DFT results

According to DFT (LDA), Al2 As1 P1 [P-4m2] has an energy of mixing from AlP and AlAs in the F-43m structure of 6.589 meV/atom.

Measurements on unstrained Mg2SiO4 (Fd-3m) find a volume of 9.36 Å³/atom (diffraction). According to DFT (PBEsol), γ-Mg2SiO4 ((001)-plane biaxial strain: +0.8%) has a volume of 9.5 Å³/atom.

According to DFT (PBEsol), Ag1 Cu1 Ti2 [P4/mmm] has a resistivity times mean free path, ρλ (along c) of 11.20 10⁻¹⁶ Ω m².

According to DFT (PBE), marcasite-type RuP2 [Pnnm] (remark: doubtful) has a hole mass (harmonic mean over directions) of 0.252 m_e.

According to DFT (PBEsol), rock-salt ScAs [Fm-3m] (at 4 GPa) has an electron-phonon coupling constant λ of 0.115 and an electrons' mean free path at 300 K of 29.78 nm.

Measurements on SiC (3C, F-43m) at ambient pressure find a smallest direct gap of 6.0 eV (298 K). At the HSE06@PBE level, zinc-blende SiC (at 20 GPa) shows a calculated smallest direct gap of 5.876 eV.

According to WC, Ta2NbB6 [R-3m] (remark: doubtful: it includes the strain energy of another functional's geometry) has an energy of mixing from TaB2 and NbB2 in the P6/mmm structure of -3.373 meV/atom.

Experiment gives MgH2O2 (P-3m1) at ambient pressure a volume of 8.15 Å³/atom (diffraction). According to r²SCAN+D4, brucite MgH2O2 [P-3m1] (at 6 GPa) has a volume of 7.2 Å³/atom.

Experiment gives unstrained Ga1 N1 (wurtzite, P63mc) a band gap of 3.4 eV (optical). According to GW (G₀W₀@PBE), Ga1 N1 ((11-20)-plane biaxial strain: +1.6%) has a calculated smallest direct gap of 2.800 eV.

At the DFT (PBEsol) level, beta1-Cu3Al [Fm-3m] (+0.8% biaxial strain in the (001) plane) shows a density of 7.523 g/cm³, a mean distance to the nearest neighbour of 2.499 Å, a shortest distance from Cu to its first shell of neighbours of 2.499 Å, a longest distance from Cu to its first shell of neighbours of 2.499 Å and a strain normal to the (001) plane of -1.448 %.

Experimentally, KNbO3 (P4mm) at ambient pressure has a volume of 12.98 Å³/atom (diffraction). According to r²SCAN+rVV10, rhombohedral perovskite KNbO3 (at 6 GPa) has a volume of 12.4 Å³/atom.

At the DFT (PBEsol) level, GaAl2P2N [Cm] shows a mean distance from the N site to its 4 nearest neighbours of 1.981 Å.

Experiment gives TiNi2Sn (Fm-3m) a volume of 14.11 Å³/atom (diffraction). At the DFT (r2SCAN) level, full-Heusler TiNi2Sn shows a volume of 14.0 Å³/atom.

At the DFT (PBEsol) level, famatinite-type InGa3P4 [I-42m] shows a calculated smallest direct gap of 1.325 eV.

According to DFT (r2SCAN), Sc3AgN [Pm-3m] has a bulk modulus of 113 GPa.

According to DFT (r2SCAN), Ge1 Hf1 N2 [P-6m2] (remark: without LO-TO splitting) has a highest zone-center phonon of 589 cm-1.

At the TPSS level, Si1 Sn1 [P-6m2] ((0001)-plane biaxial strain: -1.6%) shows an energy relative to the unstrained cell of 6.469 meV/atom and a mean in-plane stress, positive in tension of -2.400 GPa.

At the AM05 level, CuAu-ordered GaAlAs2 (remark: doubtful) shows an electron effective mass of 0.08 m_e.

According to HSE06@PBE, antifluorite Na2Te (under uniaxial strain of -2% in the [001] direction) has a calculated smallest direct gap of 2.813 eV.

According to WC, In2 Zn1 [Fm-3m] has a volume of 23.0 Å³/atom.

At the PET-OMat-S (machine-learned potential) level, Si2 Sr1 [P-3m1] shows a lowest optical phonon at the zone centre (negative if imaginary) of 152.9 cm⁻¹.

According to r²SCAN+rVV10, Ge2 W1 Zr1 [P-6m2] has a volume of 18.4 Å³/atom.

When unstrained BAs (F-43m) is measured, the band gap is 1.8 eV (approximate value). According to HSE06@PBE, cubic BAs (under uniaxial strain of +4.5% in the [111] direction) has a calculated band gap of 1.67 eV.

At the PET-OMAD-S (machine-learned potential) level, B2 LaIn shows an elastic constant C11 of 37.71 GPa, an elastic constant C12 of 56.83 GPa and an elastic constant C44 of 28.60 GPa.